Simulation summary

Within r²SCAN+rVV10, orthorhombic ordered Ba0.5Sr0.5I2 in P2_12_12_1 is found to have a mean atomic volume of 43.5 Å³/atom.

Within r2SCAN, orthorhombic TlNbO4 in P2_12_12 is found to have a computed minimum direct band gap of 2.11 eV.

Within r2SCAN, the cubic CuBe2(110) surface in Fd-3m is found to have a surface energy σ of 2.38 J m-2.

monoclinic La3O3(O2)2 in C2/m was studied in r2SCAN, where its bulk modulus equals 47 GPa.

Within r2SCAN, the tetragonal ZrVZn4(110) surface in P4/mmm is found to have a surface energy σ of 1.35 J m-2.

Within HSE06, monoclinic KV3O8 in P2_1/m is found to have a computed minimum direct band gap of 3.64 eV. When KV3O8 (P21/m) is measured, the smallest direct gap is 2.23 eV (powder, diffuse reflectance).

Li2H3IO6 in P21/m was studied in r²SCAN+rVV10, where its D_calc equals 3.69 g/cm3, its energy relative to the most stable decomposition products equals 7 meV/atom and its cohesive energy equals 3.56 eV atom⁻¹.

Within r²SCAN+rVV10, triclinic CNS2F5 in P-1 is found to have a magnetic moment per atom of 0.00 μB/atom.